First-principles data

When orthorhombic O7SbY3 (Cmcm, no. 63) is calculated with r2SCAN0, the computed widest gap near the Fermi level is 6.136 eV and the computed gap between filled and empty levels is 6.136 eV.

We ran DFT-HSE06 on monoclinic Al3As6Ga5Sb2 (Pm, no. 6) and found that its computed widest gap near the Fermi level is 1.265 eV and its computed gap between filled and empty levels is 1.265 eV.

We ran DFT-r2SCAN on Au substituting for Si in chalcopyrite ZnSiAs2 (I-42d) (1 in 10) and found that its computed widest gap near the Fermi level is 1.119 eV and its computed gap between filled and empty levels is 0.000 eV. Experiment gives undoped ZnSiAs2 (I-42d) a band gap of 1.7 eV.

When Pt substituting for Ni in Ca4NiO6 (R-3c) (1 in 4) is calculated with DFT-HSE06, the computed widest gap near the Fermi level is 2.688 eV and the computed gap between filled and empty levels is 2.688 eV.

We ran DD-r2SCANH on orthorhombic MnRb2Se2 (Ibam, no. 72) (remark: not the ground state) and found that its computed widest gap near the Fermi level is 3.341 eV, its computed gap between filled and empty levels is 3.341 eV and its largest spin moment on one atom is 4.519 μB.

When a substitutional Te impurity at the vanadium site in orthorhombic O8V2Zn3 (Cmce, no. 64) (1/4 substitution) is calculated with DSH, the computed widest gap near the Fermi level is 2.730 eV, the computed gap between filled and empty levels is 2.730 eV, the net spin moment of the cell is 1 μB and the largest spin moment on one atom is 0.392 μB. As measured, undoped O8V2Zn3 (Cmce) has a band gap of 2.96 eV (powder, UV-vis absorption edge with integrating sphere).

When a substitutional Zn impurity at the Cd site (next to 4 Se) in monoclinic Cd4HgS3Se2 (Cm, no. 8) (1/12 substitution) is calculated with mBEEF, the computed widest gap near the Fermi level is 0.946 eV and the computed gap between filled and empty levels is 0.946 eV.

We ran TASK on InO4V-I and found that its computed widest gap near the Fermi level is 3.862 eV and its computed gap between filled and empty levels is 3.862 eV.